PBEsol gives Ba<sub>2</sub>ScTaO<sub>6</sub> (P4/mmm) (under uniaxial strain of +1% in the [100] direction) a lattice constant c of 8.259 Å, a crystal density of 7.132 g/cm^3, a mean nearest-neighbour distance of 2.163 Å, a d<sub>min</sub>(Sc–first shell) of 2.038 Å, a longest Sc bond length in the first coordination shell of 2.183 Å and an average Poisson strain of -0.218 %.
LDA gives WPb<sub>2</sub> (P6<sub>2</sub>22) (remark: doubtful: it includes the strain energy of another functional's geometry) an E<sub>f</sub> of 1.01 eV per atom.
PBEsol gives zinc-blende GaAs (F-43m) a crystal density of 5.294 g/cm^3, a mean nearest-neighbour distance of 2.451 Å, an a of 5.662 Å and an average nearest-neighbor distance at the 4-coordinate As site of 2.451 Å. In experiments on GaAs (F-43m), the density is 5.32 g/cm³ (cubic, 298 K) and a = 5.653 Å (cubic zinc blende, XRD peak at bulk reference position).
PBE predicts that WCrO6 (P4/mmm) (-1% biaxial strain in the (001) plane) has a magnetic moment per atom of 0.02 μB/atom.
PBE predicts that a 2D sheet of germanium monotelluride (GeTe) has a CBM depth below vacuum of 3.37 eV.
PBE predicts that monoclinic zirconium oxide (P2<sub>1</sub>/c) has an E − E<sub>fluorite</sub> of -71.99 meV per atom.
PET-OMat-S (machine-learned potential) predicts that Fe<sub>3</sub>Co<sub>2</sub>O<sub>5</sub> (R-3m) (under uniaxial strain of -0.5% in the [0001] direction) (remark: doubtful: it relaxed to a cell whose proportions differ from the given one's by over 8%) has a strain energy of 0.096 meV per atom and a uniaxial stress (+ tensile, − compressive) of -0.669 GPa.
PBEsol predicts that cubic Laves phase ZrMo<sub>2</sub> (+0.8% equibiaxial strain in (001)) (remark: without LO-TO splitting) has an ω<sub>max</sub>(Γ) of 330 cm^-1.
SCAN gives ZrW<sub>2</sub>Mo (P2/m) a DOS within ~0.2 eV of E<sub>F</sub> of 0.771 states/eV per atom and a Fermi-surface average of v<sub>F</sub> of 4.970 10⁵ m/s.
PET-MAD-S 1.6 (machine-learned potential) gives CsKAgSbCl6 (P4/nmm) an E<sub>f</sub> of -1.48 eV per atom.
HSE06 predicts that Y<sub>3</sub>Sc<sub>2</sub>GaN<sub>6</sub> (P3m1) has a calculated lowest direct bandgap of 2.070 eV.
PET-OMat-S+D3(BJ) (machine-learned potential) gives α-trimagnesium diantimonide a single-crystal elastic constant C44 of 20.62 GPa, a Poisson's ratio (Voigt–Reuss–Hill average) of 0.325, a speed of sound (longitudinal, polycrystalline) of 4.223 km/s, a polycrystalline shear wave velocity of 2.152 km/s and a Debye temperature (elastic) of 244.7 K. Experimentally, it has a longitudinal speed of sound of 3.794 km/s (polycrystal, resonant ultrasound spectroscopy), a transverse speed of sound of 1.984 km/s (polycrystal, resonant ultrasound spectroscopy) and a Debye temperature of 241 K (single crystal, calorimetric, T^3 term of low-temperature heat capacity).
MACE-MPA-0 (machine-learned potential) predicts that ZrMoN<sub>2</sub> (P4/mmm) has a bulk modulus of 283 GPa.
PBE predicts that Rh<sub>6</sub>PbGe (P-6m2) (-1.2% equibiaxial strain in (0001)) has a DOS within ~0.2 eV of E<sub>F</sub> of 0.836 states/eV per atom, a strain energy of 4.825 meV per atom and an average in-plane stress (tensile positive) of -4.307 GPa.
PBE predicts that HfZr<sub>2</sub>O<sub>6</sub> (Immm) has a calculated lowest direct bandgap of 3.756 eV.
PBEsol predicts that PbMnS<sub>3</sub> (P6<sub>3</sub>mc) has a maximum local spin moment of 2.666 μB.
PBE predicts that HfZrTi<sub>2</sub>O<sub>8</sub> (Pm) has a V/N of 11.1 Å3/atom.
PBE gives NbMoV<sub>2</sub>O<sub>8</sub> (Pmmm) a magnetic moment per atom of 0.33 μB/atom.
WC gives La<sub>2</sub>RuVO<sub>6</sub> (P4/mmm) (pressurized to 2.5 GPa) a spin polarization near the Fermi level of 62.50 %.
r2SCAN gives BaCdSbF (P4/nmm) a calculated E<sub>g</sub> of 0.55 eV.
PBEsol gives lead zirconate titanate 50/50 (Pb<sub>2</sub>ZrTiO<sub>6</sub>) (P4/mmm) (remark: doubtful) an electron effective mass m* of 0.74 m_0.
optB88-vdW predicts that Zr<sub>3</sub>NbTi<sub>4</sub>Si<sub>8</sub> (Pmm2) has a DOS within ~0.4 eV of E<sub>F</sub> of 0.566 states/eV per atom.
MACE-MPA-0 (machine-learned potential) predicts that SrAl<sub>2</sub>PbO<sub>6</sub> (P4/mmm) (remark: without LO-TO splitting) has an ω<sub>max</sub>(Γ) of 576 cm^-1.
PET-MAD-S 1.6 (machine-learned potential) gives Ga<sub>3</sub>Al<sub>2</sub>P<sub>3</sub>As<sub>2</sub> (Imm2) an E<sub>f</sub> of -0.56 eV per atom.
SevenNet-l3i5 (machine-learned potential) predicts that Ca3ZnO4 (Pm-3m) has a frequency of the lowest Γ-point optical mode (negative values denote imaginary frequencies) of -187.6 cm^-1.
PET-OMAD-S (machine-learned potential) predicts that Ga<sub>3</sub>As<sub>2</sub>Sb (P3m1) has a shear modulus (VRH average) of 34.05 GPa, an aggregate Young's modulus Y (VRH) of 85.05 GPa, a single-crystal elastic constant C11 of 106.8 GPa, a single-crystal elastic constant C12 of 33.12 GPa, a single-crystal elastic constant C13 of 27.92 GPa and a single-crystal elastic constant C33 of 116.8 GPa.
PBEsol gives Mg<sub>3</sub>Zn<sub>2</sub>Se<sub>5</sub> (Immm) a crystal density of 5.096 g/cm^3, a mean nearest-neighbour distance of 2.657 Å, an a of 3.807 Å, a cell length b of 5.383 Å, a lattice constant c of 19.03 Å and an average nearest-neighbor distance at the 6-coordinate Se site of 2.692 Å.
SevenNet-l3i5 (machine-learned potential) predicts that defect chalcopyrite cadmium gallium telluride has a V/N of 33.8 Å3/atom. Experiment gives it a volume of 31.32 Å³/atom (diffraction).
PBEsol predicts that Pt<sub>3</sub>SSe<sub>5</sub> (P3m1) (+3% equibiaxial strain in (0001)) has a DOS within ~0.2 eV of E<sub>F</sub> of 0.221 states/eV per atom.
PBE predicts that Fe (Im-3m) (+0.8% biaxial strain in the (001) plane) has a DOS within ~0.2 eV of E<sub>F</sub> of 0.879 states/eV per atom, a Fermi-surface average of v<sub>F</sub> of 4.426 10⁵ m/s, a spin polarization near the Fermi level of 45.72 % and a maximum local spin moment of 2.092 μB. Experiment gives unstrained Fe (Im-3m) an ordered moment of 2.18 μB (for Fe, net of 3d and 4s parts, neutron diffraction).
LDA predicts that NiW (Pmm2) has a V/N of 12.8 Å3/atom.
PET-OMAD-S (machine-learned potential) gives Ti<sub>2</sub>NbAl<sub>5</sub> (Pmm2) a shear modulus (VRH average) of 71.78 GPa and an aggregate Young's modulus Y (VRH) of 177.7 GPa.